Computed values

Compound, Symmetry, System, Theory, Remark, Result, experiment
gallium monosulfide, No. 166, "free-standing 2D crystal, 2 ML", r2SCAN+D3(BJ), -, calculated bandgap 2.54 eV, "GaS (3-layer polytype, R-3m): band gap = 2.55 eV (film, room-temperature photoluminescence)"
Ge2SbAsTe5, P3m1, "neutral Te vacancy (next to 3 As), 36-atom cell, from the pure elements", rev-vdW-DF2, -, E_form 1.47 eV, -
BaCd2P2, P-3m1, "(11-20) surface, 6.7 Å film", DFT (PBEsol), -, E_vac − E_CBM 3.36 eV, -
MoSnCu₂S₆, No. 146, "neutral vacant Cu site (3-fold site), 30-atom cell, μ_i = μ_i(pure element)", MACE-MPA-0 (machine-learned potential), -, E_form 0.99 eV, -
(111)-oriented gold surface, No. 229, thickness t = 17.8 Å, PET-OMat-S (machine-learned potential), -, specific surface energy 0.90 J m-2, Au (Fm-3m): mean surface energy = 1.4 J/m² (solid-vapor)
(001)-oriented bcc elemental iron surface, No. 229, thickness t = 11.3 Å, DFT (PBE), -, net magnetic moment μ 2.53 Bohr magnetons per atom, -
MoTa₃Se₈, No. 8, "P replacing Se (site 7 of 8), with 12.5% phosphorus", r2SCAN+D3(BJ), -, density of states N(E) averaged over approximately E_F ± 0.4 eV 0.510 states/eV per atom, -
GaAl6As5Sb2, Cm, -, DFT (PBEsol), -, a-axis length 7.118 Å; b-axis lattice constant 4.110 Å; lattice constant c 23.63 Å, -
(110)-oriented ZrHfCN surface, No. 123, thickness t = 9.2 Å, RPBE, -, work function Φ 2.81 eV, -
ThCr2Si2-type BaRh2As2, I4/mmm, "(101) surface, 11.5 Å film", r2SCAN meta-GGA, -, work function Φ 4.06 eV, -
(001)-oriented titanium mononitride surface, -, thickness t = 19.1 Å, WC, doubtful: it includes the strain energy of another functional's geometry, specific surface energy 1.54 J m-2, -
ZrPtS2Se2, -, sheet, DFT (PBE), doubtful, E_vac − E_CBM 4.90 eV, -
Ge2Sb2Te5, Cm, "(010) surface, 9.0 Å film", PET-OMat-S (machine-learned potential), -, specific surface energy 0.14 J m-2, -
Nb₃Ta₂CN₄, No. 156, -, r2SCAN meta-GGA, -, density of states N(E) averaged over approximately E_F ± 0.4 eV 0.279 states/eV per atom, -
MnS2, Pa-3, "(001) surface, 8.2 Å film", DFT (PBEsol), doubtful, density of states N(E) averaged over approximately E_F ± 0.2 eV 0.461 states/eV per atom; spin polarisation in the vicinity of the Fermi level -3.05 %; maximum spin magnetic moment on a single atom 2.686 Bohr magnetons, -
ordered Si₀.₅Ge₀.₅, No. 45, -, DFT (PBE), -, E_f 0.18 eV/atom, -
(001)-oriented Al₅GaTi₆ surface, No. 12, thickness t = 11.8 Å, PW91, -, work function Φ 3.78 eV, -
(100)-oriented Au₃Pd surface, No. 12, thickness t = 14.1 Å, DFT (PBE), -, density of states N(E) averaged over approximately E_F ± 0.2 eV 0.388 states/eV per atom, -
(110)-oriented antifluorite disodium selenide surface, -, thickness t = 9.7 Å, r2SCAN meta-GGA, -, VBM depth below vacuum 4.79 eV, -
BiSbSTe₂, No. 160, "Pb replacing Sb, 1 out of 7", r2SCAN+D3(BJ), -, ΔE_sub -0.17 eV, -
HfZrO4, I41/a, "(110) surface, 3.6 Å film", TPSS, doubtful: it includes the strain energy of another functional's geometry, specific surface energy 0.90 J m-2, -
InVC2, R3m, "(11-20) surface, 10.2 Å film", DFT (PBEsol), -, VBM depth below vacuum 4.22 eV, -
AlGa₅P₆, No. 156, "Sn replacing Ga (site 1 of 5), with 20% tin", B3LYP, -, calculated electronic gap between occupied and empty levels 0.000 eV, -
(11-20)-oriented MnCdTe₂ surface, No. 164, thickness t = 8.1 Å, DFT (PBEsol), doubtful, density of states N(E) averaged over approximately E_F ± 0.2 eV 0.116 states/eV per atom; spin polarisation in the vicinity of the Fermi level 46.05 %, -